Calculated properties

| compound | symmetry | system | functional | remark | mean atomic volume [Å³ per atom] | experimental value |
|---|---|---|---|---|---|---|
| TlIrHfMg | F-43m | - | TM | - | 17.8 | - |
| RhO2F6 | P-1 | 8 GPa | HSE06+D3(BJ) | - | 10.8 | RhO2F6 (P-1) at ambient pressure: volume = 12.90 Å³/atom (diffraction) |
| CaSnF4 | P4/mmm | - | r2SCAN | - | 14.9 | - |
| AuInI2 | C2/m | - | r2SCAN | - | 40.3 | - |
| RhCaTlI6 | P312 | - | r2SCAN-L | - | 41.1 | - |
| RuMoTaV | P4mm | - | MS0 | - | 14.9 | - |
| Al2In2AsSb3 | P3m1 | - | optB88-vdW | - | 31.8 | - |
| VTaC | P31m | - | SevenNet-0 (machine-learned potential) | - | 12.7 | - |
| GaTi4Si | I422 | - | BEEF-vdW | - | 16.1 | - |
| Mg2PN3 | Cmc21 | -1% uniaxial strain along [001] | PBEsol | - | 10.8 | unstrained Mg2PN3 (Cmc21): volume = 10.87 Å³/atom (diffraction) |
| PdFrO2 | Cmcm | - | PBEsol | - | 24.6 | - |
| KrH2 | P4_2/mnm | - | BEEF-vdW | - | 29.0 | - |
| NbZrHfN3 | P6_3mc | - | PET-OMat-S (machine-learned potential) | - | 11.5 | - |
| VCu2BaS4 | I222 | - | r2SCAN | - | 22.8 | - |
| SnCd5S4Se2 | P-3m1 | - | r2SCAN+rVV10 | - | 21.5 | - |
| PdTlRbF3Br | Pm | under biaxial strain of +1% in the (001) plane | PBEsol | - | 22.5 | - |
| Na4H2O2BrCl | Pm | - | r2SCAN+D3(BJ) | - | 15.4 | - |
| cubic antiperovskite Sr3GeO | Pm-3m | - | r2SCAN | - | 25.7 | Sr3GeO (Pnma): volume = 25.73 Å³/atom (diffraction) |
| CdZnSrBa3 | Amm2 | - | r2SCAN+SOC | - | 43.8 | - |
| HfSnPtSe6 | R3 | at 4.5 GPa | rVV10 | - | 23.1 | - |
| GdYIr3Ga | R3m | at 8 GPa | r2SCAN | - | 17.2 | - |
| W4Nb | I4/m | - | HISS | - | 16.1 | - |
| SnZn2SiAs4 | I-42m | 0.5 GPa | MACE-MPA-0 (machine-learned potential) | - | 24.0 | - |
| Hg2SiSe2S2 | P1 | - | MACE-MPA-0 (machine-learned potential) | - | 26.2 | - |
| Cu4HfMg | F-43m | - | r2SCAN | - | 14.1 | - |
| Nb2TiCN2 | Amm2 | - | PET-OMat-S (machine-learned potential) | - | 10.9 | - |
| Mo5Ti2Ta | I4/mmm | - | HSE06 | - | 15.7 | - |
| BaCaLa2Cu | P4/mmm | - | optB88-vdW | - | 37.6 | - |
| ZnHgBeS3 | Imm2 | - | PBEsol | - | 19.2 | - |
| Ag2Au3Ni3 | Fmm2 | - | r2SCAN | doubtful | 15.0 | - |
| TiAs2 | P6422 | - | r2SCAN | - | 16.5 | - |
| NiAs-type IrSb | - | under uniaxial strain of +1.2% in the [1-100] direction | r2SCAN | - | 19.6 | - |